Simulation summary

optB88-vdW run on TiB (Pnma) finished: formation energy per atom = -0.83 eV/atom [expt.: formation enthalpy -160.25 kJ/mol (single crystal, 298.15 K, reduced from 2340 K using estimated entropy and heat capacity; uncertainty 38 kJ/mol, Knudsen effusion mass spectrometry)]
revPBE run on monoclinic K3Ta2AsS11 (Cc) (remark: it relaxed far from the starting structure) finished: volume per atom = 31.4 Å³ per atom [expt.: volume 24.22 Å³/atom (100 K, diffraction)]
PBE run on orthorhombic SiSe2 (Ibam) finished: unit-cell parameter a = 6.645 Å, unit-cell parameter b = 11.245 Å, unit-cell parameter c = 5.934 Å [expt.: a = 6.003 Å (quoted from Pearson's Handbook, on the paper's own axes)]
CAM-B3LYP run on rock salt CsF (Fm-3m), r2SCAN-optimized structure finished: calculated direct band gap = 10.74 eV
r2SCAN+D4 run on cubic La2Zr2O7 (Fd-3m) finished: volume per atom = 14.3 Å³ per atom [expt.: volume 14.26 Å³/atom (diffraction)]
HSE06 run on orthorhombic ErFeO3 (Pnma), using the r²SCAN-D3 relaxed structure (remark: on the structure from r²SCAN+D3) finished: electronic dielectric constant = 4.96
PBE run on orthorhombic Ba2BiInSe5 (Cmc21) finished: volume per atom = 31.5 Å³ per atom [expt.: volume 30.29 Å³/atom (293 K, diffraction)]
r2SCAN+D4 run on half-Heusler ZrNiSn (F-43m) finished: unit-cell parameter a = 6.100 Å [expt.: a = 6.109 Å (neutron powder diffraction)]
MS2 run on Sr-åkermanite (Sr2MgSi2O7) (P-421m) finished: calculated direct band gap = 5.17 eV
PBE+D3 run on orthorhombic Ba3Gd2P4S16 (Pbcn) finished: formation energy per atom = -1.25 eV/atom
G0W0@r2SCAN, plus r2SCAN's shift by spin-orbit coupling run on gahnite (ZnAl2O4), r2SCAN-optimized structure finished: calculated VBM–CBM gap = 7.21 eV
vdW-DF3-opt2 run on spinel ZnGa2O4 (Fd-3m) (remark: without LO-TO splitting) finished: highest optical phonon frequency at Γ = 675 1/cm [expt.: highest zone-centre phonon 706 cm⁻¹ (powder, Raman)]